DFT results

Ga4TeSe3 in P6_3mc, No. 186, +0.5% axial strain in the [1-100] direction / rev-vdW-DF2 / V/N: 26.4 A^3/atom
Ir2PtCoGe2Si6 in Pm, No. 6 / MACE-MPA-0 (machine-learned potential) / V/N: 15.7 A^3/atom
ZrNbZn6 in Cmmm, P4/mmm order / r²SCAN / V/N: 15.6 A^3/atom
ZnCs2I4 in P2_1/m, No. 11 / r²SCAN / V/N: 48.0 A^3/atom
CH7P7O4 in Pc, No. 7, at p = 1.5 GPa / r²SCAN+D3(BJ) / V/N: 13.0 A^3/atom
CuInO in P2_1/m, No. 11 / PBEsol / V/N: 16.7 A^3/atom
C8H2Cl4O4 in C2/m, No. 12, at p = 6 GPa / HSE06+D3 / V/N: 11.6 A^3/atom
AlZn2Co3 in I4/mmm, No. 139 / PBEsol / V/N: 11.3 A^3/atom
BiSn2Ni in P2_1/m, No. 11 / PBEsol / V/N: 22.1 A^3/atom
Ir2Nb in C2/m, No. 12 / r²SCAN / V/N: 15.3 A^3/atom
Ti4W5 in P-3m1, +1% biaxial strain in the (10-10) plane / r²SCAN / V/N: 16.2 A^3/atom
Ga7N2P5 in I-4m2, No. 119, +1.5% axial strain in the [001] direction / PBEsol / V/N: 17.4 A^3/atom
NbZrCN in Pmma, No. 51, +1% biaxial strain parallel to (001) / LAK / V/N: 12.3 A^3/atom
AlCo2Si in Fm-3m, No. 225, ferromagnetic (110) planes stacked antiferromagnetically / PBEsol / V/N: 10.7 A^3/atom
stannite HgCu2GeS4 / r²SCAN / V/N: 19.9 A^3/atom; vs expt.: volume 19.84 Å³/atom (diffraction)
Pt7Co in I4/mmm, No. 139, +0.8% biaxial strain parallel to (001) / PBEsol / V/N: 14.6 A^3/atom